First-principles data

[r²SCAN] cubic SnGaFe₆ (space group Fm-3m, #225): atomic volume = 13.0 Å³ per atom
[GGA-PBE] orthorhombic BiLu₂LaO₆ (space group Pmc2₁, #26), spin polarisation off: computed min. direct gap = 3.42 eV
[GGA-PBE] rhombohedral B₂O₂S (space group R3, #146): calculated density = 1.42 g/cm^3, energy above the lowest-energy combination of other phases = 38 meV atom⁻¹, energy of cohesion = 6.04 eV atom⁻¹
[r2SCAN+rVV10] orthorhombic FeTlI₃ (space group Pnma, #62): calculated density = 6.42 g/cm^3, energy above the lowest-energy combination of other phases = 12 meV atom⁻¹, energy of cohesion = 2.81 eV atom⁻¹
[GGA-PBE] orthorhombic PdLaO₃ (space group Pnma, #62): calculated density = 7.32 g/cm^3, energy above the lowest-energy combination of other phases = 49 meV atom⁻¹, energy of cohesion = 5.39 eV atom⁻¹, DOS(EF) = 0.41 per eV per atom
[the learned potential PET-OMATPES, at its own relaxed structure and not DFT's] Ta3Co8Zn3 (space group Fm-3m): MLIP-relaxed volume = 12.73 Å³ per atom, MLIP formation energy (MLIP-relaxed structures) = 0.058 eV atom⁻¹, energy relative to competing phases from a machine-learning potential at its own optimized geometries = 222 meV atom⁻¹
[r²SCAN] CsRbK2O2 (space group Pmn21): calculated density = 4.01 g/cm^3, energy above the lowest-energy combination of other phases = 28 meV atom⁻¹, energy of cohesion = 2.57 eV atom⁻¹
[r²SCAN] monoclinic Y₂BaF₈ (space group C2/m, #12): shear modulus of elasticity = 38 GPa, modulus of elasticity = 99 GPa
[HSEsol] half-Heusler BiMgLi: computed min. direct gap = 0.81 eV, computed band gap with SOC = 0.22 eV, calculated density = 5.29 g/cm^3, energy above the lowest-energy combination of other phases = 170 meV atom⁻¹ [expt.: band gap = 0.4 eV (antifluorite type)]
[GGA-PBE] cubic YCa₃H₉ (space group Pm-3m, #221): calculated density = 2.34 g/cm^3, energy of cohesion = 2.84 eV atom⁻¹, DOS(EF) = 0.06 per eV per atom
[GGA-PBE] monoclinic ReRhO₂Cl₄ (space group C2/m, #12): calculated density = 4.09 g/cm^3, energy above the lowest-energy combination of other phases = 105 meV atom⁻¹, energy of cohesion = 4.11 eV atom⁻¹
[r2SCAN+U] triclinic TcTiMn₂O₆ (space group P-1, #2): formation energy = -2.34 eV atom⁻¹
[r²SCAN] FeB-type PtY: shear modulus of elasticity = 35 GPa, modulus of elasticity = 95 GPa
[r2SCAN+rVV10] Cs2CdI4 (space group I-42d): calculated density = 3.99 g/cm^3, energy above the lowest-energy combination of other phases = 100 meV atom⁻¹, energy of cohesion = 2.49 eV atom⁻¹
[r2SCAN+rVV10] BiCdO2Cl (space group P4mm): atomic volume = 20.0 Å³ per atom [expt.: BiCdO2Cl (P21/m): volume = 18.65 Å³/atom (293 K, diffraction)]
[r2SCANh] HgSO4 (space group I41/amd): computed min. direct gap = 3.43 eV, calculated density = 6.28 g/cm^3, energy above the lowest-energy combination of other phases = 66 meV atom⁻¹ [expt.: HgSO4 (rhombic, Pmn21): density = 6.47 g/cm³ (293 K)]
[r2SCAN+U] LiMnFeF6 (space group P321): atomic volume = 11.5 Å³ per atom
[HSE] rhombohedral Pt₂ScK (space group R-3m, #166): computed energy band gap = 0.00 eV
[r2SCAN+U] cubic perovskite VBaO₃: atomic volume = 12.2 Å³ per atom
[HSE] monoclinic AuCuNa₂O₄ (space group P2/c, #13): computed energy band gap = 2.16 eV
[r2SCAN+D4] triclinic SbSeOF₇ (space group P1, #1): calculated density = 3.89 g/cm^3, energy above the lowest-energy combination of other phases = 7 meV atom⁻¹
[r²SCAN] orthorhombic KB₂H₇ (space group Pca2₁, #29): formation energy = -0.29 eV atom⁻¹
[r2SCAN+rVV10] Zn2CoSe3·8H2O (space group P21): calculated density = 2.68 g/cm^3, energy above the lowest-energy combination of other phases = 24 meV atom⁻¹, energy of cohesion = 3.51 eV atom⁻¹
[r²SCAN] monoclinic TaAcO₄ (space group C2/c, #15): calculated density = 8.80 g/cm^3, energy of cohesion = 7.31 eV atom⁻¹
[r²SCAN] Li17Cr7O24 (space group P1): formation energy = -2.20 eV atom⁻¹
[GGA-PBE] tetragonal WO₂I₂ (space group I4/mmm, #139): total magnetic moment per atom = 0.00 μB per atom
[r2SCAN+U] monoclinic CrYLa₂O₆ (space group P2₁/c, #14): formation energy = -3.48 eV atom⁻¹
[GGA-PBE] vacancy-ordered double perovskite Cs2PdCl6 (space group Fm-3m): atomic volume = 32.8 Å³ per atom
[r2SCAN+rVV10] tetragonal Au₂CdO₂ (space group I4₁/amd, #141): total magnetic moment per atom = 0.00 μB per atom
[r²SCAN] tetragonal VNaH₄ (space group P4/mmm, #123): formation energy = -0.21 eV atom⁻¹
[HSE] Na2H2F3(HF2) (space group P2): computed min. direct gap = 8.19 eV, calculated density = 2.03 g/cm^3, energy above the lowest-energy combination of other phases = 67 meV atom⁻¹
[r²SCAN] orthorhombic Mn₂Sr₂O₅ (space group Pbam, #55): maximum on-site magnetic moment = 3.06 μB, μ_0M_s = 0.00 T, E(lowest non-FM order) − E(FM) = -82 meV per magnetic atom [expt.: ordered moment = 3.44 μB (for Mn, 20 K, neutron powder diffraction)]